DFT results

crystal  symmetry  method  result  expt.
zinc-blende ZnSe  F-43m  MACE-MPA-0 (machine-learned potential)  VRH shear modulus G 26.41 GPa; Young's modulus (Voigt–Reuss–Hill average) 68.74 GPa; elastic modulus C11 78.51 GPa; elastic modulus C12 47.25 GPa; elastic modulus C44 37.53 GPa; Hill-averaged Poisson ratio 0.301  shear modulus = 29.1 GPa, Young's modulus = 75.4 GPa (polycrystal, ultrasonic pulse-echo overlap), C11 = 85 GPa (cubic, single crystal, 298 K), C12 = 50.2 GPa (cubic, single crystal, 298 K), C44 = 44.05 GPa (cubic, single crystal, 298 K), Poisson's ratio = 0.28 (zinc blende)
titanium orthosilicate (TiSiO4)  F-43m, cubic  DFT-PBEsol  VRH shear modulus G 25.86 GPa; Young's modulus (Voigt–Reuss–Hill average) 72.25 GPa; elastic modulus C11 139.9 GPa; elastic modulus C12 105.6 GPa; elastic modulus C44 34.04 GPa  -